Computed values

We ran vdW-DF3-opt2 on W2Mo (Cmmm) and found that its V/N is 15.8 Å³ per atom.
When ZnCdMg2O4 (#8) (+1% biaxial strain in the (001) plane, other dimensions held) is calculated with DFT (r2SCAN), the lowest zone-centre optic mode frequency (negative when imaginary) is 78.39 cm-1, the one-third of the trace of the high-frequency dielectric tensor is 3.668 and the zero-frequency electronic refractive index (directional average) is 1.915.
When ordered In0.5Al0.5N (#166) (at 3 GPa) is calculated with PBEsol+D3(BJ), the calculated energy gap is 2.20 eV. As measured, In0.5Al0.5N (alloy, wurtzite, P63mc) has an optical gap of 2.56 eV (film, sputtered on sapphire, degenerate n-type 10^20-10^21 cm-3, Burstein-Moss shifted).
When NbCaSbO6 (#8) is calculated with DFT (r2SCAN) (remark: doubtful), the directional harmonic mean hole mass ⟨1/mh*⟩⁻¹ is 3.319 m_e.
We ran hybrid DFT (HSE06) on SnCdAg2SeSTe2 (#8) (remark: doubtful: it includes the strain energy of another functional's geometry) and found that its ΔHf is -0.36 eV per atom.
When Zn3Cd3S5Te (#156) is calculated with r2SCAN+D4 (remark: doubtful: it includes the strain energy of another functional's geometry), the ΔHf is -0.79 eV per atom.
When Rb2CdHgSb2 (P-6m2) is calculated with mBEEF, the V/N is 38.0 Å³ per atom.
We ran DFT-PBEsol on Al3GaAs3Sb (#160) and found that its ΔHf is -0.31 eV per atom.
We ran PBEsol+DMFT on Cu8Ru (#139) and found that its maximum dynamically screened moment of a d shell in the paramagnetic state is 0.418 μ_B, its maximum short-time (τ = 0) d-shell moment is 1.491 μ_B and its mass enhancement factor is 1.216.
When zircon-type lutetium vanadate (+2.4% biaxial strain in the (001) plane) is calculated with hybrid DFT (HSE06), the a-axis length is 7.204 Å, the lattice parameter c is 6.134 Å, the mass density is 6.048 g/cm^3, the mean nearest-neighbour (NN) spacing is 1.805 Å, the smallest first-neighbour distance of lutetium is 2.333 Å and the maximum distance from Lu to its first-shell neighbors is 2.385 Å. Experimentally, LuVO4 (zircon-type, I41/amd) has a density of 6.266 g/cm³ (single crystal, 296 K, X-ray density, single-crystal X-ray diffraction). Experimentally, unstrained LuVO4 (I41/amd) has a = 7.024, c = 6.229 Å (single crystal, 296 K, single-crystal XRD).
We ran MS-PBEl on B2 cobalt monoaluminide (+3% biaxial strain in the (111) plane, other dimensions held) and found that its DOS within ~0.2 eV of EF is 0.472 states/eV per atom, its average band velocity magnitude at EF is 2.628 10⁵ m/s, its strain energy is 28.76 meV per atom and its half-trace of the in-plane stress tensor (compression negative) is 12.72 GPa.
When Cs2B2ZrO6 (#166) is calculated with DFT-PBEsol (remark: doubtful: it relaxed to a cell whose proportions differ from the given one's by over 8%), the K0 is 46 GPa.
We ran DFT (r2SCAN) on ordered In0.75Ga0.25As (#115) (+1.5% biaxial strain in the (110) plane) (remark: without LO-TO splitting) and found that its top zone-centre optical mode is 243 cm-1.
When Ir2SrGe2 (#139) is calculated with rev-vdW-DF2, the calculated energy gap is 0.00 eV.
When Ir2Ti2La (#139) is calculated with DFT (LDA), the DOS within ~0.2 eV of EF is 0.970 states/eV per atom.
We ran hybrid DFT (HSE06) on Pd4Sr4Sb3As (#44) (remark: doubtful) and found that its DOS within ~0.4 eV of EF is 0.447 states/eV per atom.